formula, symmetry, system, method, remark, result, experiment
face-centered cubic Pd, -, "neutral interstitial Pd, 27-atom cell", DFT (PBEsol), doubtful, mean density of states in a window of roughly ±0.4 eV centred on E_F 1.492 states/eV per atom, -
monoclinic Co5Ni, P2/m, -, DFT (PBEsol), -, unit cell dimension a 4.252 Å; length of lattice vector b 2.442 Å; cell length c 5.995 Å; calculated density 9.427 g cm⁻³; mean nearest-neighbour distance 2.435 Å; conventional unit-cell parameter β 90.26 °, -
orthorhombic K3BiS4, Cmc2_1, -, DFT (PBE), -, formation enthalpy -0.78 eV per atom, -
(0 0 1) tetragonal PdSi surface, P4/nmm, 10.1 Å film, DFT (PBEsol), -, work function φ 4.05 eV, -
(1 0 0) tetragonal Sc2Ni2Sn surface, P4/mbm, 10.5 Å film, DFT (r2SCAN), doubtful: it includes the strain energy of another functional's geometry, surface energy per unit area 1.56 J/m2, -
(1 0 0) orthorhombic PdNiGe surface, Pmn2_1, 7.8 Å film, DFT (r2SCAN), -, work function φ 4.85 eV, -
hexagonal Mg2Sc, P6_3/mmc, "neutral Ar interstitial defect, 24-atom cell, Mg-rich", LAK, doubtful: it includes the strain energy of another functional's geometry, energy of formation 4.97 eV, -
(11-20) trigonal TiCrSb2 surface, P-3m1, 4.0 Å film, DFT (PBEsol), -, magnetization M 0.73 μB per atom, -
(11-20) wurtzite CdS surface, P6_3mc, 8.4 Å film, DFT (LDA), -, EA 4.70 eV, CdS (P63mc): electron affinity 4.5 eV (approximate value)
rhombohedral Ti2CN, R-3m, "O incorporated on the C sublattice, 1 in 7", MACE-MPA-0 (machine-learned potential), -, ΔE_sub -3.53 eV, -
Sn2SSe, -, isolated sheet, DFT (PBEsol), -, unit cell dimension a 4.126 Å; length of lattice vector b 4.235 Å; mean nearest-neighbour distance 2.627 Å; thickness between the outermost atoms 2.767 Å; average distance d_avg from Sn to the 3 nearest atoms 2.749 Å, -
CsKCd2Cl6, Fm-3m, -, TPSS, -, calculated energy gap 2.16 eV, -
InGa3Al2P6, P1, -, DFT (PBE), -, unit cell dimension a 3.944 Å; length of lattice vector b 6.832 Å; cell length c 10.44 Å, -
(0 1 0) monoclinic Ge5S2Te3 surface, Cm, 8.0 Å film, DFT (PBE), -, EA 3.94 eV, -
MgZr3, -, "film, in (111) orientation,, about 10 Å thick, with Sn for the outermost Mg", DFT (PBEsol), -, work function φ 4.14 eV, -
rhombohedral Sn4As3, R-3m, -, DFT (r2SCAN), "doubtful: the average over energy may be far from the value at the Fermi level itself, and can even change the other way", mean density of states in a window of roughly ±0.4 eV centred on E_F 0.312 states/eV per atom, -
MgZn5O6, C2, -, DFT (PBE), -, volume per atom 12.5 Å3/atom, -
(11-20) 2H-ZnSe surface, -, 8.1 Å film, DFT (PBE), -, EA 3.79 eV, ZnSe (F-43m): electron affinity 4.09 eV (approximate value)
NbWTe4, Pmn21, "sheet, 1 layer", DFT (PBE), doubtful: it includes the strain energy of another functional's geometry, formation enthalpy -0.21 eV per atom, -
demicheleite-(Cl) (BiSCl), -, -, HSE06@PBE, -, calculated maximum gap around the Fermi energy 2.426 eV; calculated HOMO-LUMO energy gap ΔE_HL 2.426 eV, band gap 1.89 eV (SbSI type)
In2MnFeO6, P-6m2, "Cl substituting for O (next to 1 Fe and 3 In), 16.7% Cl", PBEsol+U, not the ground state, cell spin magnetic moment 9.295 Bohr magnetons; largest single-site spin moment (m_max) 4.390 Bohr magnetons, -
hexagonal HfMn2, P6_3/mmc, -, SevenNet-0 (machine-learned potential), -, volume per atom 14.1 Å3/atom, volume 14.79 Å³/atom (diffraction)
rhombohedral Ti4C3N, R-3m, "S incorporated on the N sublattice, 1 in 4", DFT (PBE), -, unit cell dimension a 3.087 Å; cell length c 30.15 Å; average bond length at the dopant site (6 nearest neighbors) 2.336 Å; per-atom volume change ΔV/V_0 3.438 %, -
rhombohedral BiFeO3, -, -, r2SCAN+rVV10, -, largest single-site spin moment (m_max) 3.747 Bohr magnetons, "ordered moment 4.11 μB (rhombohedrally distorted perovskite, single crystal, for Fe)"
Mo3InSe3, P63/m, "Cr substituting for Mo, 1 in 12", DFT (PBE), doubtful, cell spin magnetic moment 0.113 Bohr magnetons; largest single-site spin moment (m_max) 0.181 Bohr magnetons, -
orthorhombic HfWO5, Pmc2_1, -, DFT (r2SCAN), -, unit cell dimension a 3.560 Å; cell length c 6.088 Å; calculated density 6.448 g cm⁻³; mean nearest-neighbour distance 1.847 Å; average distance d_avg from Hf to the 4 nearest atoms 1.963 Å, -
(0 1 0) orthorhombic TaIrSi surface, Pnma, 5.7 Å film, DFT (PBEsol), -, work function φ 4.80 eV, -
VO2, Pnma, "neutral F interstitial, 24-atom cell", MS2, -, cell spin magnetic moment 7 Bohr magnetons; largest single-site spin moment (m_max) 1.083 Bohr magnetons, -
tetragonal Fe2CoNi, I4/mmm, -, SevenNet-l3i5 (machine-learned potential), -, C44 152.0 GPa; Poisson's ratio from the Hill-averaged bulk and shear moduli 0.329; polycrystalline longitudinal sound velocity 5.729 km/s; isotropic aggregate V_S 2.894 km/s; Debye temperature from elastic constants 435.6 K, -
GaAl2P3, P3m1, "(11-20) surface, 9.7 Å film", HSE06@PBE, -, EA 4.40 eV, -
rhombohedral MgZnScAl3O8, R3m, -, DFT (PBE), doubtful: it includes the strain energy of another functional's geometry, formation enthalpy -2.82 eV per atom, -
Ga3P3H2, R3m, "sheet, 2 layers", PBE+D3(BJ), doubtful, ionization potential 2.75 eV, -